Within PET-MAD-S 1.6 (machine-learned potential), Hg7Se2Te5 [R3m] is found to have a lowest optical phonon at the zone centre (negative if imaginary) of 10.03 cm⁻¹.

KNaNb2O6 [Pm] (-1.5% biaxial strain in the (001) plane) was studied in SevenNet-0 (machine-learned potential) (remark: doubtful), where its energy relative to the unstrained cell equals 2.729 meV/atom and its mean in-plane stress, positive in tension equals -2.027 GPa.

Within DFT-LDA, Hf3TiC2N2 [Cmmm] is found to have a density of states within about 0.2 eV of the Fermi level of 0.275 states/eV per atom.

Within DFT (r2SCAN), Ta3Au [Cmmm] is found to have a density of states within about 0.2 eV of the Fermi level of 0.745 states/eV per atom, a mean Fermi velocity of 4.190 10⁵ m/s, a Drude plasma energy (mean over directions) of 5.471 eV and a resistivity times mean free path, ρλ (mean over directions) of 9.404 10⁻¹⁶ Ω m².

Within DFT-LDA, AuBa2P [R3m, no. 160] (remark: doubtful: it includes the strain energy of another functional's geometry) is found to have an energy relative to the Fm-3m structure of 93.42 meV/atom.

Bi2PdPt2 [R-3m, no. 166] (+1% (0001) biaxial strain) was studied in DFT (r2SCAN) (remark: without LO-TO splitting), where its highest zone-center phonon equals 161 cm⁻¹.

Within DFT (PBEsol), BrISr [P4/nmm, no. 129] is found to have a lowest optical phonon at the zone centre (negative if imaginary) of 36.75 cm⁻¹, a mean electronic relative permittivity of 4.271, a long-wavelength refractive index (mean over directions) of 2.067 and a birefringence (extraordinary less ordinary index) of 0.009.

BeRbSb [P-6m2, no. 187] was studied in PET-OMAD-S (machine-learned potential), where its shear modulus (Hill average) equals 24.16 GPa, its Young's modulus (Hill average) equals 57.84 GPa, its elastic constant C11 equals 91.10 GPa, its elastic constant C12 equals 19.40 GPa, its elastic constant C13 equals 7.58 GPa and its elastic constant C33 equals 50.49 GPa.

Within DFT (PBEsol), BCr [Pnma, no. 62] is found to have a volume of 8.2 Å³ per atom. In experiments on BCr (Cmcm), the volume is 8.50 Å³/atom (diffraction).

CuSc3As2Te2 [P-4m2] was studied in BEEF-vdW, where its formation energy equals -0.76 eV per atom.

HfIn3Y2 [P4/mmm, no. 123] (in the unit cell of Sc2HfIn3) was studied in WC, where its calculated band gap equals 0.00 eV.

Within DFT (PBEsol), AlInMo2O8 [P-3m1, no. 164] is found to have a volume of 16.0 Å³ per atom.